crystal	symmetry	system	experimental value	functional	remark	volume [Å³/atom]
triclinic In3TeSeS2	P-1, no. 2	P-1-ordered, unlike-pair fraction 80%	-	PET-MAD-S 1.6 (machine-learned potential)	-	25.3
TaVZr2Se8	P-1	-	-	r2SCAN+rVV10	-	23.9
Cd4Bi2O	I4/mmm	-	-	MACE-MPA-0 (machine-learned potential)	-	24.2
monoclinic CdAsI	P2_1/m, no. 11	under biaxial strain of -3% in the (001) plane	-	rVV10	-	33.9
orthorhombic PbZn2SnS4	Pmmm, no. 47	-	-	optPBE-vdW	-	22.0
monoclinic FeAuSb4	P2/m, no. 10	-	-	DFT (PBEsol)	-	22.4
trigonal W2TiMoTe8	P3m1, no. 156	uniaxial strain ε = -0.8% along [1-100]	-	r2SCAN+rVV10	-	26.2
rhombohedral LiCa2AgCl6	R3, no. 146	under biaxial strain of -1% in the (0001) plane	-	PET-MAD-S 1.6 (machine-learned potential)	-	24.4
monoclinic NbWRu2Ni4Si10	C2, no. 5	at 1.5 gigapascals	-	DFT (PBEsol)	-	14.1
cubic mercury(I) iodide (HgI)	F-43m, no. 216	at 0.5 gigapascals	HgI (I4/mmm) at ambient pressure: volume 35.39 Å³/atom (diffraction)	r2SCAN+D3(BJ)	-	44.8
tetragonal TaMnRh6	P4/mmm, no. 123	-	-	DFT (r2SCAN)	doubtful	14.2
hexagonal tantalum phosphide (TaP)	P6_3mc, no. 186	-	-	DFT (r2SCAN)	-	19.6
tetragonal MoAg4	I4/mmm, no. 139	-	-	DFT (PBEsol)	-	16.2
cubic RhPt3	Pm-3m, no. 221	-	-	PET-OMat-S (machine-learned potential)	-	15.2
rhombohedral AgNi3Cu3Al	R3m, no. 160	-	-	DFT (PBEsol)	-	11.9
rocksalt zinc(II) sulfide	-	under biaxial strain of -2.4% in the (001) plane	unstrained ZnS (10-layer polytype, P63mc): volume 19.76 Å³/atom (diffraction)	DFT (PBEsol)	-	15.4